Experiment gives CY2 (R-3m) a band gap of 0 eV (metallic, no gap).
Q: What does PBE0 give for anti-CdCl2-type CY₂?
A: The calculated band gap is 0.53 eV.

Q: What does HSE06+D3 give for marokite (CaMn₂O₄)?
A: The calculated band gap is 3.75 eV.

Task: estimate the r²SCAN+D3 result for β-Na₂S₂ [P6₃/mmc].
Answer: calculated band gap 1.63 eV

Q: What does G0W0@HSE06 give for chalcopyrite As₂GeMn (on the r2SCAN structure)?
A: The calculated band gap is 1.80 eV.

Q: What does hybrid DFT (HSE06) give for pyrophanite (MnO₃Ti) (on the r2SCAN+U structure)?
A: The calculated band gap is 3.58 eV.

Q: What does r²SCAN, corrected for spin-orbit coupling give for (NH4)6Sb4(SO4)3F12 [P3]?
A: The calculated band gap is 4.53 eV.

Task: estimate the revPBE result for rhombohedral F₃Ti.
Answer: calculated band gap 0.00 eV

In the lab, LiCl (Fm-3m) shows a band gap of 9.5 eV (rock-salt, approximate).
Task: estimate the evGW0 result for rock-salt LiCl [Fm-3m] (on the r2SCAN structure).
Answer: calculated band gap 9.86 eV

As measured, BaZnOS (Cmcm) has an optical gap of 3.9 eV (give or take 0.3, at an unstated temperature, by diffuse-reflectance spectroscopy).
Task: estimate the HSEsol result for BaZnOS [Cmcm].
Answer: calculated band gap 3.23 eV

Experimentally, SrIn2O4 (Pnma) has a band gap of 3.6 eV (tunnel structure).
Q: What does an optimally tuned hybrid with spin-orbit coupling give for SrIn2O4 [Pnma] (on the r2SCAN structure)?
A: The calculated band gap is 4.05 eV.

Q: What does B3LYP give for Th3P4-type La₃Te₄?
A: The calculated band gap is 0.00 eV.

When Se2Zr (P-3m1) is measured, the band gap is 1.1 eV (1T).
Q: What does LAK give for 1T-Se₂Zr [P3̄m1] (on the r2SCAN+rVV10 structure)?
A: The calculated band gap is 0.74 eV.

As measured, B2Bi2O7Zn (phase not stated) has a band gap of 3.03 eV.
Task: estimate the hybrid DFT (HSE06) result for B₂Bi₂O₇Zn [Pba2].
Answer: calculated band gap 3.76 eV

Q: What does optB86b-vdW give for rhombohedral CsGeCl3 [R3m]?
A: The calculated band gap is 1.60 eV.

Experiment gives MnNiSb (F-43m) a band gap of 0 eV (C1_b half-Heusler, metallic, no gap).
Q: What does HSE06+D3 give for half-Heusler MnNiSb [F4̄3m]?
A: The calculated band gap is 0.00 eV.

Q: What does HSEsol give for NZP-type O₁₂P₃RbTi₂?
A: The calculated band gap is 4.56 eV.